orthorhombic GaSiHSe in Pnma, no. 62; r2SCAN; mean atomic volume 19.8 Å3/atom
rhombohedral Ti3VC4 in R-3m, no. 166; r2SCAN; mean atomic volume 9.8 Å3/atom
trigonal Rb6Sn2O3Br4 in P-3m1, no. 164; r2SCAN+rVV10; mean atomic volume 29.3 Å3/atom
tetragonal ZrZn3Al2 in P4/mmm, no. 123; r2SCAN; mean atomic volume 15.9 Å3/atom
BiSeI in Pnma; rev-vdW-DF2; mean atomic volume 32.9 Å3/atom; vs expt.: volume 32.34 Å³/atom (293 K, diffraction)
LuBiO2 in R-3m; r2SCAN; mean atomic volume 17.5 Å3/atom
LiWO3 in R3c; r2SCAN; mean atomic volume 10.4 Å3/atom
rhombohedral thulium formate in R3m, no. 160; r2SCAN+rVV10; mean atomic volume 9.0 Å3/atom
monoclinic PbCu12Zn6Ge5S24 in C2, no. 5; r2SCANh; mean atomic volume 19.3 Å3/atom
PaOBr3 in C2/m; r2SCAN+rVV10; mean atomic volume 28.8 Å3/atom; vs expt.: volume 27.98 Å³/atom (diffraction)
tetragonal magnesium acetylide in P4_2/mnm, no. 136; r2SCAN+rVV10; mean atomic volume 12.6 Å3/atom
monoclinic W2NiPt3 in C2/m, no. 12; r2SCAN; mean atomic volume 14.6 Å3/atom